DFT results

Si2CGe (space group I-42d) (-1% biaxial strain in the (001) plane) was studied in PBEsol (remark: without LO-TO splitting), where its top zone-centre optical mode equals 714 cm-1.
Within GFN1-xTB (tight binding), rhombohedral titanium(III) oxide (space group R-3c, no. 167) (remark: without LO-TO splitting) is found to have a top zone-centre optical mode of 508 cm-1. Experimentally, it has a highest zone-centre phonon of 567 cm⁻¹ (298 K, Eg mode, Raman).
zinc blende gallium antimonide (space group F-43m, no. 216) was studied in MACE-MPA-0+D3(BJ) (machine-learned potential) (remark: without LO-TO splitting), where its top zone-centre optical mode equals 210 cm-1. Experiment gives GaSb (F-43m) a highest zone-centre phonon of 226 cm⁻¹ (by Raman scattering, on a bulk sample).
Within SevenNet-l3i5 (machine-learned potential), rhombohedral Mg2Ni3Ga (space group R-3m, no. 166) (remark: without LO-TO splitting) is found to have a top zone-centre optical mode of 328 cm-1.
Within MACE-MPA-0+D3(BJ) (machine-learned potential), trigonal Sc2InGaO6 (space group P-3m1, no. 164) (remark: without LO-TO splitting) is found to have a top zone-centre optical mode of 610 cm-1.
Within PBE, hcp copper (+1% axial strain in the [11-20] direction) (remark: without LO-TO splitting) is found to have a top zone-centre optical mode of 239 cm-1.
Within PBEsol, cubic silver iodide (space group Fm-3m, no. 225) (remark: without LO-TO splitting) is found to have a top zone-centre optical mode of 68 cm-1. In experiments on AgI (P63mc), the highest zone-centre phonon is 112 cm⁻¹ (nanostructure, Raman scattering).
monoclinic aluminum monoselenide (space group C2/m, no. 12) was studied in rev-vdW-DF2 (remark: without LO-TO splitting), where its top zone-centre optical mode equals 448 cm-1.
RuRhNiAl3 (space group P4mm) was studied in MACE-MPA-0 (machine-learned potential) (remark: without LO-TO splitting), where its top zone-centre optical mode equals 345 cm-1.
trigonal In2Ga2SSe3 (space group P3m1, no. 156) (-1% equibiaxial strain in (0001)) was studied in PET-MAD-S 1.6+D3(BJ) (machine-learned potential) (remark: without LO-TO splitting), where its top zone-centre optical mode equals 311 cm-1.
hexagonal Ta4C3Si (space group P63/mmc, no. 194) was studied in r2SCAN (remark: without LO-TO splitting), where its top zone-centre optical mode equals 667 cm-1.
Within r2SCAN, ε-FeSi (space group P213) (-3% uniaxial strain along [001]) (remark: without LO-TO splitting) is found to have a top zone-centre optical mode of 510 cm-1. As measured, unstrained FeSi (cubic B20, P213) has a highest zone-centre phonon of 454 cm⁻¹ (single crystal, 4 K, far-infrared reflectivity).